Experimentally, PbPo (Fm-3m) has a = 6.59 Å (diffraction). With DFT-r2SCAN, we obtain for cubic PbPo (Fm-3m) a lattice parameter along the a axis of 6.670 angstrom.
Calculations on Li_Mg in tetragonal Mg2BaGe2 (I4/mmm) (substitution level 1/10) with DFT (LDA) (remark: doubtful: it includes the strain energy of another functional's geometry) yield an energy of substitution of -0.08 eV.
Calculations on monoclinic Ag2Ca3Ba2 (C2/m) with PET-MAD-S 1.6 (machine-learned potential) (remark: doubtful: it relaxed to a cell whose proportions differ from the given one's by over 8%) yield a shear modulus (VRH average) of 8.95 GPa, an isotropic Young's modulus in the Voigt–Reuss–Hill (VRH) scheme of 23.62 GPa, a Poisson's ratio (Voigt–Reuss–Hill average) of 0.320, a longitudinal acoustic velocity (polycrystalline average) of 2.971 km s⁻¹, an isotropic aggregate VS of 1.528 km s⁻¹ and a Debye temperature derived from elastic moduli of 151.8 K.
Calculations on V_Al× (next to 10 Al and 2 Cu) in cubic Al7Cu (Fm-3m) (64 atoms per supercell) with DFT-r2SCAN yield an average displacement of first-nearest-neighbor atoms away from the defect site of -0.036 angstrom and a maximum host-atom displacement Δr_max of 0.083 angstrom.
Calculations on a monoclinic PtZr2Ge(010) slab (P2_1/m) (film 7.8 angstroms in thickness) with DFT-r2SCAN yield a surface energy γ of 1.83 J/m^2.
With DFT (LDA), we obtain for an orthorhombic Rh2CaB2(010) slab (Fddd) (film 4.6 angstroms in thickness) an electronic DOS in a window of about ±0.2 eV centered on the Fermi energy of 0.453 states/eV per atom.
Calculations on a cubic IrRuZrSc(110) slab (F-43m) (film 11.4 angstroms in thickness) with OFR2 yield an E_vac − EF of 4.13 eV.
With DFT-PBEsol, we obtain for W_Mn in a sheet of Mn2MgO8 (substitution level 1/6) a cell spin magnetic moment of 1 μ_B.
Calculations on V_Co× in tetragonal Co2RuZrB (P4/mmm) (30 atoms per supercell) with r²SCAN+rVV10 yield an electronic DOS in a window of about ±0.4 eV centered on the Fermi energy of 0.372 states/eV per atom, a degree of spin polarisation around EF of -25.78 %, a cell spin magnetic moment of 6.306 μ_B and a maximum atom-resolved spin moment of 1.065 μ_B.
With optB88-vdW, we obtain for the (100) surface of Zr4IrGa (I422) (6.6 Å film) an E_vac − EF of 3.68 eV.
Calculations on V_Sr× in tetragonal AuPtSr2N (P4/mmm) (relative to the pure elements, supercell of 30 atoms) with DFT-HSE06 (remark: doubtful: it includes the strain energy of another functional's geometry) yield a formation energy of 2.43 eV.
With DFT-PBEsol, we obtain for Sb_Pd× (site 1 of 4) in tetragonal Pd9Cr2Sb (P4/mmm) (24 atoms per supercell) an electronic DOS in a window of about ±0.4 eV centered on the Fermi energy of 0.979 states/eV per atom, a degree of spin polarisation around EF of 42.23 % and a maximum atom-resolved spin moment of 2.911 μ_B.
Calculations on a rhombohedral BiSn3LiTe5(11-20) slab (R3m) (film 8.8 angstroms in thickness) with HSEsol yield an ionization potential (IP) of 4.87 eV.
Calculations on a tetragonal PtCaBa(100) slab (P4/nmm) (film 4.7 angstroms in thickness) with optPBE-vdW (remark: doubtful) yield an electronic DOS in a window of about ±0.2 eV centered on the Fermi energy of 0.759 states/eV per atom.
In the lab, undoped BiKO3 (phase not stated) shows a band gap of 2.04 eV. With r²SCAN+D4, we obtain for V_O× (2-fold site) in cubic BiKO3 (Pn-3) (60 atoms per supercell) a theoretical maximum gap around the Fermi energy of 0.871 eV and a theoretical electronic gap between occupied and empty levels of 0.141 eV.
With v2-sregTM, we obtain for tetragonal Mo6TaTi (P4/mmm) an electronic DOS in a window of about ±0.4 eV centered on the Fermi energy of 0.656 states/eV per atom.
Calculations on a 2D form of monoclinic AlB3N2P2 (Cm) (1L) with HSE06+D3 yield a fraction of incident light absorbed by the unsupported film at 589 nm of 0.000 % and a fraction of incident light absorbed by the unsupported film at 193 nm of 12.18 %.
Calculations on a sheet of Pd5BiSe2 (I4/mmm) (1 layer) with HSE06+D3(BJ) yield an electronic DOS in a window of about ±0.2 eV centered on the Fermi energy of 0.391 states/eV per atom.
With DFT-HSE06, we obtain for orthorhombic GaNb6Ti (Amm2) an electronic DOS in a window of about ±0.4 eV centered on the Fermi energy of 0.850 states/eV per atom.
Calculations on a monoclinic AuSrBa4(010) slab (P2_1/m) (film 8.4 angstroms in thickness) with r²SCAN+D3(BJ)-ATM yield an E_vac − EF of 2.28 eV.
Calculations on the (110) surface of VPd2Zn (P4/mmm) (3.9 Å film) with r²SCAN+D3(BJ) yield an electronic DOS in a window of about ±0.2 eV centered on the Fermi energy of 1.100 states/eV per atom.
Calculations on monoclinic Pd2Ba2Se3S (Pm) with ωB97X yield a theoretical energy band gap of 5.29 eV.
Calculations on a monoclinic Cr2FeS4(001) slab (C2/m) (film 5.1 angstroms in thickness) with DFT-PBEsol yield a theoretical energy band gap of 0.00 eV.
With DFT-r2SCAN, we obtain for orthorhombic AlGaNP (Pmn2_1) a formation enthalpy of -0.55 eV atom⁻¹.
With DFT-PBEsol, we obtain for a tetragonal AlHf4P(100) slab (I422) (film 16.3 angstroms in thickness) an E_vac − EF of 3.28 eV.
Calculations on the (001) surface of alpha-GaBr2 (Pnna) (5.0 Å film) with DFT-HSE06 yield a theoretical energy band gap of 4.41 eV.
Calculations on hexagonal Cd2Gd (P6/mmm) with LDA (VWN) yield an electronic DOS in a window of about ±0.4 eV centered on the Fermi energy of 1.689 states/eV per atom, a degree of spin polarisation around EF of -55.84 % and a maximum atom-resolved spin moment of 7.031 μ_B.
With optB88-vdW, we obtain for a neutral Cu interstitial in IrCuB (Fdd2) (24-atom cell, from the pure elements) (remark: doubtful: it includes the strain energy of another functional's geometry) a formation energy of 1.85 eV.
Calculations on rhombohedral AlCu2Ni (R3m) with DFT-PBEsol yield an elastic tensor component C13 of 99.61 GPa, an elastic tensor component C33 of 304.1 GPa, an elastic tensor component C44 of 58.54 GPa, a Poisson's ratio (Voigt–Reuss–Hill average) of 0.332, a longitudinal acoustic velocity (polycrystalline average) of 5.603 km s⁻¹ and an isotropic aggregate VS of 2.808 km s⁻¹.
With DFT-r2SCAN, we obtain for the (100) surface of Sr2HfSnO6 (I4/m) (5.7 Å film) an avg. NN distance rNN of 2.083 angstrom, a film thickness measured between the outermost atomic centers of 4.906 angstrom and a shortest nearest-neighbor distance of 1.905 angstrom.
Calculations on V_Bi× in tetragonal Bi4Y5S (I4/m) (30 atoms per supercell) with DFT (LDA) yield an electronic DOS in a window of about ±0.4 eV centered on the Fermi energy of 0.368 states/eV per atom.
Calculations on tetragonal Ni4Co4Pt5Fe3Pd4 (I4mm) with optPBE-vdW yield an electronic DOS in a window of about ±0.4 eV centered on the Fermi energy of 1.248 states/eV per atom, a degree of spin polarisation around EF of -30.64 % and a maximum atom-resolved spin moment of 2.825 μ_B.